PET-OMat-S (machine-learned potential) predicts that Li2Ca2AsP in P-4m2 has an elastic stiffness coefficient c44 of 12.04 GPa, a maximum zone-centre phonon frequency ω_max of the modelled cell of 338.5 cm-1, a polycrystalline Poisson's ratio ν (Hill average) of 0.291, a polycrystalline longitudinal elastic wave velocity vl of 5.135 km s⁻¹, an aggregate shear-wave velocity VS of 2.787 km s⁻¹ and a Debye temperature from elastic constants of 322.3 K.
PBEsol gives Ba2MgSb2 in P-3m1, no. 164 a density ρ of 4.763 g cm⁻³, an average nearest-neighbor distance ⟨dNN⟩ of 3.313 Å, a unit-cell parameter a of 5.530 Å, a cell length c of 7.143 Å and a mean Mg-site bond distance (CN = 12) of 3.642 Å.
TASK gives InAl3N3P in Pm a theoretical E_gap of 0.82 eV.
TM gives YNiP2 in I-4m2, no. 119 a V/N of 16.3 Å³ per atom.
HSE06 gives SrPb5Te6 in C2/m, no. 12 (under an applied pressure of 1.5 GPa) a theoretical E_gap of 1.52 eV.
PET-OMAD-S (machine-learned potential) predicts that Al2SbBi in I-42d, no. 122 has a V/N of 30.5 Å³ per atom.
r2SCAN-L gives 3R-AgInO2 (under biaxial strain of -0.8% in the (11-20) plane) a V/N of 14.9 Å³ per atom. Experimentally, unstrained AgInO2 (R-3m) has a volume of 14.63 Å³/atom (diffraction).
AM05 gives In2Al5Sb4As3 in R3m, no. 160 a theoretical E_gap of 0.29 eV.
HSE06 predicts that SrCaAuSb in F-43m, no. 216 has a theoretical minimum direct band gap of 0.696 eV.
WC gives Nb2IrCu in P4/mmm a formation energy of -0.20 eV per atom.
LDA predicts that Tl3BiTe4 in I4/mmm, no. 139 has a V/N of 31.5 Å³ per atom.
BEEF-vdW gives LaPdZnGe2 in I-4m2, no. 119 (under biaxial strain of +2% in the (110) plane) a V/N of 20.5 Å³ per atom.